When GaPdSc in #194 is calculated with r²SCAN, the calculated energy band gap is 0.0 eV.

We ran r2SCAN+rVV10 on KHoZnSe3 in Cmcm (remark: 4f levels left out) and found that its calculated energy band gap is 2.5 eV.

When Zn$_2$YbSrO$_2$S$_2$ in #156 is calculated with HSE, the calculated energy band gap is 1.0 eV.

We ran r²SCAN on Sn$_7$AuHf$_{10}$ in #162 and found that its calculated energy band gap is 0.0 eV.

We ran HSE on BiLiNa$_2$Br$_6$ in #146 and found that its calculated energy band gap is 4.3 eV.

We ran r²SCAN on La2AgO4 in I4/mmm and found that its calculated energy band gap is 0.0 eV.

When AlSr$_3$Sb$_3$ in #64 is calculated with HSE, the calculated energy band gap is 1.0 eV. As measured, AlSr3Sb3 (Cmce) has a band gap of 0.7 eV.

When C$_{21}$H$_{44}$LiN$_3$Si$_2$ in #1 is calculated with HSE, the calculated energy band gap is 4.8 eV.

We ran r²SCAN on La4Ni2Ag in Cmcm and found that its calculated energy band gap is 0.0 eV.

We ran r2SCAN+rVV10 on PtBi2 in P31m and found that its calculated energy band gap is 0.0 eV. Measurements on it find a band gap of 0 eV (trigonal layered, metallic, no gap).

When Sr2BeReN4 in P21/m is calculated with HSE, the calculated energy band gap is 0.0 eV.

When V$_2$MnNa$_2$S$_6$ in #12 is calculated with HSE, the calculated energy band gap is 0.2 eV.